{"compound": "NaCl-type YSb", "system": "at 3 GPa", "method": "DFT-PBE", "volume per atom [Å³/atom]": 28.4, "experiment": "YSb (Fm-3m) at ambient pressure: volume = 29.28 Å³/atom (diffraction)"}
{"compound": "WN", "space_group": "P63mc", "method": "PET-MAD-S 1.6 (machine-learned potential)", "volume per atom [Å³/atom]": 11.8, "experiment": "WN (P-6m2): volume = 10.23 Å³/atom (diffraction)"}
{"compound": "orthorhombic Cu2MnSnS4", "space_group": "Fmm2, No. 42", "method": "DFT-r2SCAN", "net magnetization [μB per atom]": 0.00, "experiment": "Cu2MnSnS4 (I-42m): saturation moment per atom = 0.5875 μB (in a saturating field, 1.4 K, vibrating-sample magnetometry)"}
{"compound": "Zr2RhAuSn2", "space_group": "R3m", "method": "DFT-PBEsol", "me* [m0]": 0.97}
{"compound": "VSeTe", "system": "sheet, -1% biaxial strain in its plane", "method": "DFT-PBE", "remark": "doubtful: the gap is so narrow that the bands may be crossed or inverted", "calculated bandgap energy [eV]": 0.11}
{"compound": "monoclinic PbGe2Si3N8", "space_group": "Pm, No. 6", "method": "MACE-MPA-0 (machine-learned potential)", "ΔEf [eV per atom]": -0.34}
{"compound": "rhombohedral AlIn3O6", "space_group": "R-3, No. 148", "system": "ordered R3 structure with 12% unlike-atom pairs", "method": "SevenNet-0 (machine-learned potential)", "incompressibility [GPa]": 164}
{"compound": "Ge", "space_group": "Ia-3", "method": "PET-OMAD-S (machine-learned potential)", "VRH shear modulus G [GPa]": 30.14, "VRH-averaged elastic modulus E [GPa]": 77.50, "relative energy vs. the P63/mmc polymorph [meV/atom]": 103.6, "experiment": "Ge (Fd-3m): shear modulus = 54.5 GPa (isotropic aggregate from single-crystal data), Young's modulus = 131.9 GPa (298 K)"}